Calculations on SnRh6Hf (No. 123) with HSE06 yield a DOS within ~0.2 eV of EF of 0.392 states/eV per atom.
Calculations on SnZnY (No. 194) with LDA yield a DOS within ~0.2 eV of EF of 0.494 states/eV per atom.
With AM05, we obtain for gamma′-trinickel aluminide (No. 221) a DOS within ~0.2 eV of EF of 0.939 states/eV per atom, an average band velocity magnitude at EF of 2.329 10⁵ m/s, a spin polarization ratio near the Fermi energy of -36.86 % and a largest local spin magnetic moment μ_spin of 0.240 μ_B. As measured, it has an ordered moment of 0.075 μB (cubic Cu3Au type (L1_2), for Ni, magnetisation).
Calculations on Al3AgNi (No. 8) (lattice parameters set to NiAgIr3 values) with PBEsol yield a DOS within ~0.2 eV of EF of 0.395 states/eV per atom.
Calculations on W3Si4 (No. 139) with AM05 yield a DOS within ~0.2 eV of EF of 0.166 states/eV per atom.
Calculations on SnSiTe3 (P-31m) with r²SCAN yield a DOS within ~0.2 eV of EF of 0.382 states/eV per atom.
With PBEsol, we obtain for ZnTiLa2As2O2 (No. 115) (-0.75% uniaxial deformation along [100]) a DOS within ~0.2 eV of EF of 0.531 states/eV per atom, a strain-induced change in total energy of 0.406 meV/atom and an axial stress under uniaxial loading (tensile positive) of -0.989 GPa.
With HSE06, we obtain for Cu3IrSc4 (No. 123) a DOS within ~0.2 eV of EF of 0.546 states/eV per atom, a VRH shear modulus G of 52.61 GPa, a Young's modulus (Voigt–Reuss–Hill average) of 135.2 GPa, a stiffness matrix element C11 of 187.0 GPa, a stiffness matrix element C12 of 54.04 GPa and a stiffness matrix element C13 of 79.68 GPa.